{"formula": "Hf2CoSi2", "sg": "C2/m", "case": "-1.5% biaxial strain in the (001) plane", "xc": "LDA", "calculated band gap [eV]": 0.00}
{"formula": "monoclinic Fe2Al9", "sg": "P2_1/c, #14", "xc": "HSE06", "calculated band gap [eV]": 0.00}
{"formula": "alpha-SnSe", "sg": "Pnma", "xc": "HSE06", "calculated band gap [eV]": 1.12, "lab value": "band gap 0.88 eV (polycrystal, 95% dense, UV-Vis-NIR reflectance)"}
{"formula": "trigonal ordered In0.125Ga0.875Se0.625S0.375", "sg": "P3m1, #156", "xc": "HSE12s", "calculated band gap [eV]": 2.03}
{"formula": "orthorhombic Ag2Li2TiS4", "sg": "Aem2, #39", "xc": "HSE06", "calculated band gap [eV]": 2.56}
{"formula": "Ba3CaTe2Se2", "sg": "Imm2", "xc": "HSE06", "calculated band gap [eV]": 2.40}
{"formula": "HgTe", "sg": "P63/mmc", "case": "at 4 GPa", "xc": "HSE12", "calculated band gap [eV]": 0.00, "lab value": "HgTe (phase not stated) at ambient pressure: band gap 0.0 eV (zero-gap material)"}
{"formula": "tetragonal Ta3Ni4", "sg": "I4/mmm, #139", "case": "-1% uniaxial strain along [100]", "xc": "TM", "calculated band gap [eV]": 0.00}
{"formula": "graphite (C)", "sg": "P63/mmc", "case": "-0.75% uniaxial strain along [1-100]", "xc": "mTASK", "calculated band gap [eV]": 0.00, "lab value": "unstrained C (graphite, P63/mmc): band gap 0.0 eV (0 K)"}
{"formula": "CrMoO6", "sg": "P4/mmm", "case": "at 5 GPa", "xc": "PBEsol", "calculated band gap [eV]": 0.00}
{"formula": "rhombohedral ordered MoSe1.5Te0.5", "sg": "R3m, #160", "xc": "rVV10", "calculated band gap [eV]": 0.58, "lab value": "MoSe1.5Te0.5 (alloy, P63/mmc): optical gap 1.42 eV (1 layer, photoluminescence peak)"}
{"formula": "C40 MoSi2", "case": "+0.8% biaxial strain in the (10-10) plane", "xc": "WC", "remark": "doubtful: the gap is so narrow that the bands may be crossed or inverted", "calculated band gap [eV]": 0.05}
{"formula": "RbTlAg2Te2", "sg": "Pmma", "case": "P2/m order with 50% unlike pairs", "xc": "PBEsol", "remark": "doubtful: a label or description may not fit the structure that was computed", "calculated band gap [eV]": 0.40}
{"formula": "orthorhombic ordered Mg0.2Hg0.2Zn0.6Te", "sg": "Imm2, #44", "xc": "rSCAN", "calculated band gap [eV]": 1.21}
{"formula": "orthorhombic Pb2SnSeTe2", "sg": "Immm, #71", "xc": "HSE06", "calculated band gap [eV]": 0.53}
{"formula": "trigonal Ca3MgFe2O9", "sg": "P-3m1, #164", "xc": "PBEsol", "remark": "doubtful: two programs disagree under PBEsol", "calculated band gap [eV]": 0.46}